First-principles data

Compound	Symmetry	Case	Theory	Remark	Result	measured
Ba3B2As4	P212121	at p = 2 GPa	HSE06@PBE	-	computed band gap 1.7 eV	-
HgZnSiTe4	I-4	-	PET-OMAD-S (machine-learned potential)	-	B0 28 GPa	-
LuOs3B2	P6/mmm	+1.6% biaxial strain in the (10-10) plane, other dimensions held	PET-MAD-S 1.6 (machine-learned potential)	-	ΔE vs. the undeformed cell 10.49 meV per atom; direction-averaged in-plane stress σip (positive for tension) 7.682 GPa	-
ordered SnSe0.5Te0.5	Cm	-0.75% uniaxial deformation along [001]	DFT-PBEsol	-	cell parameter a 13.71 Å; unit-cell parameter b 6.133 Å; c 8.580 Å; mass density 6.458 g cm⁻³; average nearest-neighbor distance ⟨dNN⟩ 2.988 Å; shortest Te–neighbor distance in the first coordination shell 3.068 Å	-
Pd3P	Pnma	-0.8% uniaxial deformation along [010]	revTPSS	-	electronic density of states near the Fermi level (within about 0.4 eV) 0.383 states/eV per atom	-
LaTaO4	P-4m2	-	DFT-PBEsol	-	average volume per atom 12 Å3/atom	LaTaO4 (Cmc21): volume = 13.63 Å³/atom (diffraction)
Ga3Sc2AlPN5	P3	+3% (11-20) biaxial strain	DFT (LDA)	-	CBM effective mass 0.72 m0	-
ordered Zr0.5Ti0.5Si0.5Ge0.5	Pm	at p = 12 GPa	DFT (LDA)	-	longest Si–neighbour distance in the first coordination sphere 2.837 Å; ΔV/V0 -6.644 %	-
ordered CdSe0.25Te0.75	Cm	-	r²SCAN+rVV10	-	computed band gap 0.9 eV	-
TiTaHfAl9	Fmm2	-	DFT-PBE	-	electronic density of states near the Fermi level (within about 0.4 eV) 0.318 states/eV per atom	-
Zn2SeTe	R3m	-	AM05	-	computed band gap 0.7 eV	ZnSe0.5Te0.5 (alloy, F-43m): band gap = 2.12 eV
ordered Ga0.5Al0.5N	P3m1	-	DFT-PBEsol	without LO-TO splitting	maximum zone-center phonon frequency (no LO-TO splitting) 699 cm-1	-
Fe2CoNi	Cmcm	on the lattice of Fe2CoPd	DFT (LDA)	-	total magnetic moment per atom 2.0 μB per atom	-
Au2GeP2	Cmcm	lattice parameters set to Au2PbP2 values	DFT-PBE	without LO-TO splitting	maximum zone-center phonon frequency (no LO-TO splitting) 498 cm-1	-
Hg6SSe5	R3	-	DFT-r2SCAN	-	B0 50 GPa	-
TiO2	Pnma	-	revTPSS	doubtful: it includes the strain energy of another functional's geometry	E_f -2.9 eV per atom	TiO2 (phase not stated): formation enthalpy = -944.7 kJ/mol, or -3.264 eV/atom (298 K)
IrCo3	Pm-3m	-	PET-OMat-S (machine-learned potential)	-	lowest zone-center optical phonon frequency (negative if imaginary) 134.5 cm-1	-
WS3	P6/mmm	-	rVV10	doubtful: it includes the strain energy of another functional's geometry	E − E(P4/nmm) 49.45 meV per atom	-
CsCoCl3	P63/mmc	at p = 1 GPa	DFT-PBEsol	doubtful: the average over energy may be far from the value at the Fermi level itself, and can even change the other way	electronic density of states near the Fermi level (within about 0.2 eV) 0.850 states/eV per atom	-
HfZrNbN3	P-3m1	+1% uniaxial deformation along [11-20]	PET-OMAD-S (machine-learned potential)	-	ΔE vs. the undeformed cell 0.924 meV per atom; uniaxial stress (tension positive) 2.667 GPa	-
Mg5ZnO6	C2/m	+1.5% shear, axes [001] and [010]	DFT-PBEsol	-	average nearest-neighbor distance ⟨dNN⟩ 2.093 Å; shortest O–neighbor distance in the first coordination shell 2.081 Å; longest O–neighbour distance in the first coordination sphere 2.155 Å	-
K2Bi4S7	C2/c	-	DFT-PBEsol	doubtful	hole effective mass (harmonic mean over directions) 1.753 m0	-
Ti3Co3GeSi2	P-62m	-	DFT (LDA)	-	average volume per atom 13 Å3/atom	-
PdPt	P-3m1	-	DFT-PBE	-	electronic density of states near the Fermi level (within about 0.2 eV) 2.090 states/eV per atom; ⟨vF⟩ 2.722 10⁵ m/s; isotropically averaged Drude plasma energy 6.547 eV; ab-plane unscreened plasma frequency 6.865 eV; intraband plasma energy for polarisation parallel to the c axis 5.862 eV; (ρλ)_avg over directions 4.469 10⁻¹⁶ Ω m²	-